Crystal & Space group & System & Functional & Remark & Result & observed \\
\hline
tetragonal CaPt$_2$GaSi & P4/nmm, tetragonal & - & DFT (r2SCAN) & - & unit-cell parameter a 4.162 Å; lattice parameter c 10.36 Å; density ρ 9.771 g/cm³; average nearest-neighbor distance ⟨d$_{NN}$⟩ 2.578 Å; shortest interatomic contact 2.360 Å & - \\
hexagonal YbHg$_2$ & P6/mmm, hexagonal & Sc on the Yb site, substitution level 1/12 & DFT (r2SCAN) & doubtful: the average over energy may be far from the value at the Fermi level itself, and can even change the other way & DOS near E$_F$ (about ±0.4 eV) 3.545 states/eV per atom & - \\
monoclinic In$_6$Al$_2$N$_4$AsP$_3$ & Cm, monoclinic & - & DFT (r2SCAN) & - & avg. distance from As to its 4 NNs 2.601 Å; avg. distance from P to its 4 NNs 2.502 Å & - \\
orthorhombic strontium metasilicate & Pna2$_1$, orthorhombic & - & rigid-ion Morse (force field) & - & B$_0$ 44 GPa & SrSiO3 (Pm-3m): bulk modulus = 211 GPa (diamond-anvil cell P-V data) \\
orthorhombic copper zinc silicon selenide & Pmn2$_1$, orthorhombic & Sb on the Zn site, substitution level 1/4 & hybrid DFT (HSE06) & doubtful: it includes the strain energy of another functional's geometry & ΔE$_{sub}$ 2.93 eV & - \\
W2S3Te & - & sheet & HSE06+SOC & doubtful & VBM depth below vacuum 5.97 eV & - \\
Rb2NaHoF6 & Fm-3m & - & revPBE0 & doubtful & calculated widest band gap in the vicinity of the Fermi level 8.406 eV; calculated electronic gap between occupied and empty levels 8.406 eV & - \\
orthorhombic Ti$_2$VO$_4$ (1 0 0) & Fdd2, orthorhombic & 4.7 Å slab & DFT (r2SCAN) & - & magnetic moment per atom 0.11 μB per atom & - \\